Within PET-OMAD-S (machine-learned potential), BaTeSeS in No. 25 is found to have an average volume per atom of 28.8 Å^3/atom.

Within PET-OMat-S (machine-learned potential), BaCa$_2$S$_3$ in No. 164 is found to have a formation enthalpy of -2.09 eV atom⁻¹.

Y2CoNiB2N2 in P-4m2 was studied in TPSS, where its average volume per atom equals 11.3 Å^3/atom.

K4Na2PSb in P-6m2 was studied in PBEsol, where its hole effective mass (harmonic mean over directions) equals 0.531 m₀, its G$_{Hill}$ equals 10.24 GPa, its isotropic Young's modulus in the Voigt–Reuss–Hill (VRH) scheme equals 25.53 GPa, its stiffness matrix element C11 equals 33.26 GPa and its stiffness matrix element C12 equals 12.01 GPa.

When Si0.5Ge0.5 (diamond-type random alloy, Fd-3m) is measured, the highest zone-centre phonon is 490 cm⁻¹ (film, 300 K, Raman scattering). zinc blende Si$_{0.5}$Ge$_{0.5}$ (+0.75% uniaxial strain along [110]) was studied in r2SCAN (remark: without LO-TO splitting), where its highest Γ-point phonon frequency equals 414 cm⁻¹.

Experimentally, unstrained VNi2 (Immm) has a volume of 11.57 Å³/atom (diffraction). Pt2Mo-type VNi$_2$ in No. 71 (-0.8% biaxial strain in the (010) plane) was studied in HSE06, where its average volume per atom equals 10.9 Å^3/atom.

Ca3LaFe4C4 in I4mm was studied in HSEsol, where its electronic density of states near the Fermi level (within about 0.4 eV) equals 0.352 states/eV per atom and its alloy formation enthalpy from the P4/nmm parent compounds CaFeC and LaFeC equals 7.294 meV/atom.

Measurements on BeTe (F-43m) find a highest zone-centre phonon of 461 cm⁻¹ (film, Raman scattering). wurtzite BeTe in P63mc (at 2 GPa) was studied in HSE06 (remark: without LO-TO splitting), where its highest Γ-point phonon frequency equals 533 cm⁻¹.

LiAgB$_2$S$_4$ in No. 82 was studied in LAK (remark: doubtful), where its hole effective mass (harmonic mean over directions) equals 1.181 m₀.

Within r2SCAN, MgScZr$_2$N in No. 123 is found to have an average volume per atom of 18.3 Å^3/atom.

Within PBEsol, ZnBe$_4$Se$_2$Te$_3$ in No. 119 is found to have an elastic Debye temperature θ$_D$ of 332.2 K.

Within PBEsol, ScYTl$_2$Te$_3$S in No. 6 is found to have an average volume per atom of 29.7 Å^3/atom.

In experiments on MnO2 (P42/mnm) at ambient pressure, the volume is 9.26 Å³/atom (diffraction). Within PBEsol, MnO$_2$ in No. 58 (at 4.5 GPa) is found to have an average volume per atom of 8.9 Å^3/atom.

AgScSiSe$_4$ in No. 82 was studied in WC, where its conduction-band effective mass equals 0.73 m₀.

Within MACE-MPA-0 (machine-learned potential), NaLi$_2$MoF$_6$ in No. 148 (-1.5% uniaxial strain along [0001]) (remark: without LO-TO splitting) is found to have a highest Γ-point phonon frequency of 501 cm⁻¹.

Na$_2$CdGeTe$_2$Se$_2$ in No. 5 was studied in r2SCAN, where its D$_{calc}$ equals 4.694 g/cm3, its mean NN distance equals 2.612 Å, its a-axis length equals 13.95 Å, its length of lattice vector b equals 5.138 Å, its c-axis length equals 6.542 Å and its angle β between the conventional lattice vectors a and c equals 103.5 °.

half-Heusler VCoSn was studied in LDA, where its formation enthalpy equals -0.25 eV atom⁻¹.

Within r2SCAN, LaScNiCu in No. 38 is found to have an electronic density of states near the Fermi level (within about 0.2 eV) of 0.767 states/eV per atom, an intraband plasma frequency ω$_p$ (isotropic average) of 3.516 eV and a direction-averaged ρλ of 15.12 10⁻¹⁶ Ω m².

LaCuAu$_2$ in No. 139 was studied in PBEsol, where its softest optical mode frequency at q = 0 (negative if unstable) equals 54.60 cm⁻¹.

Zr$_2$TiS$_2$Se$_4$ in No. 156 was studied in r2SCAN, where its calculated minimum direct band gap equals 0.375 eV.

Within SevenNet-l3i5 (machine-learned potential), VPd$_2$Pt in No. 123 is found to have an average volume per atom of 15.0 Å^3/atom.

Sn2Sb2Te2Se3 in Cm was studied in r2SCAN, where its formation enthalpy equals -0.22 eV atom⁻¹.

CsKLi2Cl4 in Cmmm was studied in MACE-MPA-0 (machine-learned potential) (remark: doubtful: the cell and its end members may not have kept one structure), where its alloy formation enthalpy from the Cmmm parent compounds CsK$_3$Cl$_4$ and CsLi$_3$Cl$_4$ equals 113.7 meV/atom.

Ti$_3$Ir$_2$In$_3$ in No. 189 was studied in LDA, where its formation enthalpy equals -0.58 eV atom⁻¹.

Within r2SCAN, ε-TiO (remark: without LO-TO splitting) is found to have a highest Γ-point phonon frequency of 590 cm⁻¹.

Cu2TeI6 in R-3 was studied in BEEF-vdW, where its calculated band gap equals 1.03 eV.

Within r2SCAN, Pb$_2$SnZnSe$_4$ in No. 6 is found to have a mean first-shell distance at the Se site of 2.697 Å.

Within r2SCAN, Nb$_5$Mo in No. 65 (-3.6% uniaxial strain along [010], other dimensions held) is found to have a calculated band gap of 0.00 eV.

Within PBEsol, ZrNbSn in No. 139 (remark: without LO-TO splitting) is found to have a highest Γ-point phonon frequency of 243 cm⁻¹.

Within PET-OMAD-S (machine-learned potential), Mo$_2$IrRu$_5$Al$_4$ in No. 139 is found to have an average volume per atom of 13.6 Å^3/atom.

ordered Ga$_{0.25}$Al$_{0.75}$As$_{0.25}$P$_{0.5}$Sb$_{0.25}$ in No. 8 was studied in LDA, where its average volume per atom equals 22.5 Å^3/atom.

Fe$_2$PtPd in No. 123 (+1.6% biaxial strain in the (001) plane) was studied in LDA, where its magnetic moment equals 1.58 μB/atom.